Calculated properties

calcium lanthanum manganese carbide (CaLaMnC₂) (Pnma) by r²SCAN -> volume 17 Å³ per atom
Mg₂TiNbO₅N (P1) by r²SCAN -> volume 11 Å³ per atom
Mo3Te5 (P63/mmc) by r²SCAN+rVV10 -> volume 25 Å³ per atom
Cu2ZrRuO6 (Ibca) by r²SCAN+U -> volume 11 Å³ per atom
sodium hexafluoroantimonate (Ia3̄) by r²SCAN -> volume 14 Å³ per atom [expt.: NaSbF6 (Fm-3m): volume = 17.13 Å³/atom (diffraction)]
cadmium zinc iron sulfide (Cd₂Zn₅Fe₂S₁₀) (P2₁) by r²SCAN+rVV10 -> volume 21 Å³ per atom
K₂Ru₂O₃(PO₄)₂ (R32) by HSE -> volume 14 Å³ per atom
Zr-Au-Al compound ZrAu₂Al₂ (P3̄m1) by r²SCAN -> volume 20 Å³ per atom
Ru-Cu compound RuCu (Pmma) by r²SCAN -> volume 13 Å³ per atom
palladium chromium selenide (PdCrSe₃) (P3̄1m) by HSE06+D3 -> volume 19 Å³ per atom
zinc sulfide (Zn₂S₃) (I4₁/amd) by r²SCAN+rVV10 -> volume 21 Å³ per atom
molybdenum silver silicide (Mo₃Ag₂Si₅) (Cccm) by r²SCAN -> volume 17 Å³ per atom
strontium niobium tungsten telluride (SrNbWTe₅) (P2₁/m) by r²SCAN -> volume 30 Å³ per atom
hafnium zirconium carbide (HfZr₂C) (Cm) by r²SCAN -> volume 18 Å³ per atom
Hf₃CN (R3m) by r²SCAN -> volume 14 Å³ per atom
calcium copper tin sulfide (CaCuSnS₂) (Pm) by r²SCAN -> volume 21 Å³ per atom
silver(II) oxide (P2₁/c) by r²SCAN -> volume 14 Å³ per atom [expt.: volume = 13.33 Å³/atom (diffraction)]
aluminum rhodium oxide (Al₂RhO₅) (Pnnm) by r²SCAN -> volume 12 Å³ per atom
lanthanum yttrium silicide (La₃Y₂Si₅) (Pnma) by r²SCAN -> volume 24 Å³ per atom
copper molybdenum telluride (Cu₂MoTe₅) (P2) by r²SCAN+rVV10 -> volume 30 Å³ per atom
magnesium mercury zinc sulfide (MgHg₄Zn₃S₈) (P4̄) by r²SCAN+rVV10 -> volume 23 Å³ per atom
palladium titanium oxide (Pd₂TiO₆) (P2/m) by r²SCANh -> volume 10 Å³ per atom
PNSe (R3m), spin polarisation off by r²SCAN+rVV10 -> volume 20 Å³ per atom
Ti-Mo-Fe compound TiMo₄Fe₃ (R3̄m) by GGA-PBEsol -> volume 14 Å³ per atom